Computed values

Within DFT-PBEsol, rhombohedral InAlS3 (space group R3c, No. 161) (under biaxial strain of +2% in the (0001) plane) is found to have a calculated smallest direct gap of 1.540 eV.
Within r2SCAN0, hexagonal ordered ScIn0.5Al0.5O3 (space group P-6m2, No. 187) (at the lattice parameters of Sc2GaAlO6) is found to have a calculated smallest direct gap of 5.972 eV.
Ga3AlP3As (space group Cm) was studied in DFT-PBE, where its calculated smallest direct gap equals 1.302 eV.
hexagonal ordered AlSe0.5S0.5 (space group P-6m2, No. 187) was studied in GW (G₀W₀@PBE), where its calculated smallest direct gap equals 3.281 eV.
trigonal ordered GaTe0.25Se0.75 (space group P3m1, No. 156) (under uniaxial strain of +1% in the [0001] direction, other dimensions fixed) was studied in GW (G₀W₀@PBE), where its calculated smallest direct gap equals 1.233 eV.
Within HSE06@PBE, monoclinic Hf3Si3N8 (space group Pm, No. 6) is found to have a calculated smallest direct gap of 3.395 eV.
Within DFT-PBE, wurtzite GaSb (-0.5% uniaxial deformation along [11-20]) (remark: doubtful: the gap is so narrow that the bands may be crossed or inverted) is found to have a calculated smallest direct gap of 0.050 eV. As measured, GaSb (P63mc) has a band gap of 0.84 eV (nanostructure, monochromated valence EELS onset).
hexagonal InTe (space group P63/mmc, No. 194) was studied in PBEsol+D3, where its calculated smallest direct gap equals 0.231 eV. When InTe (P63/mmc) is measured, the band gap is 2.1 eV (film, 1 layer, scanning tunnelling spectroscopy).
Within DFT-PBE, trigonal ordered WS0.5Se1.5 (space group P-3m1, No. 164) is found to have a calculated smallest direct gap of 1.537 eV.
Within HSE06@PBE, SnSi4C5 (space group Imm2) (-4.5% biaxial strain in the (001) plane) is found to have a calculated smallest direct gap of 1.954 eV.
WMo3S8 (space group Pmm2) (+2.4% biaxial strain in the (001) plane, other dimensions held) was studied in HSE06@PBE, where its calculated smallest direct gap equals 2.056 eV.
Within GW (G₀W₀@PBE), TiO2 (anatase) (under biaxial strain of +2.4% in the (001) plane) is found to have a calculated smallest direct gap of 3.697 eV. In experiments on unstrained TiO2 (anatase, I41/amd), the smallest direct gap is 3.98 eV (experiment quoted from earlier work).
WMoSe4 (space group P-6m2) (+1% biaxial strain in the (0001) plane) was studied in DFT (LDA), where its calculated smallest direct gap equals 1.287 eV. In experiments on unstrained WMoSe4 (alloy, P63/mmc), the smallest direct gap is 1.56 eV (optical absorption at room temperature).
Within HSE06@PBE, HfWO5 (space group Pmn21) (-3.6% uniaxial strain along [100], other dimensions held) is found to have a calculated smallest direct gap of 2.647 eV.
zincblende Si0.5Ge0.5 was studied in DFT-r2SCAN, where its calculated smallest direct gap equals 2.137 eV.
trigonal LaAlO3 (space group P3m1, No. 156) was studied in HSE03, where its calculated smallest direct gap equals 3.910 eV. Experiment gives LaAlO3 (R-3c) a band gap of 5.6 eV (single crystal, optical measurement).